Simulation summary

Crystal; Symmetry; System; Theory; Remark; Result; measured
Lu2Si2O7; C2/m; -; B3LYP; -; calculated smallest direct gap 6.739 eV; optical gap 7.15 eV (10 K, exciton peak in synchrotron VUV luminescence excitation)
TaNbC2; P3m1; on the lattice of TaNbN2; LAK; -; density of states within about 0.4 eV of the Fermi level 0.435 states/eV per atom; -
cadmium ferrite; I41/amd; -; r²SCAN; -; "hole mass (harmonic mean over directions) 1.300 m_e; largest spin moment on one atom 4.080 μB"; -
NbTaCo2; P4/mmm; -; SevenNet-0 (machine-learned potential); without LO-TO splitting; highest zone-center phonon frequency 175 cm⁻¹; -
Ti2TaNbO8; C2/m; -; GGA-PBE; -; net magnetic moment 0.12 μB per atom; -
NbTi3O8; Cm; -; GGA-PBE; -; calculated band gap 0.00 eV; -
Sr2TiTaO6; P4/mmm; -3% uniaxial strain along [100]; WC; -; calculated band gap 0.00 eV; -
alpha-NiS; P63/mmc; +2% uniaxial strain along [1-100], other dimensions held; GGA-PBEsol; without LO-TO splitting; highest zone-center phonon frequency 281 cm⁻¹; unstrained NiS (R3m): highest zone-centre phonon 370 cm⁻¹ (Raman)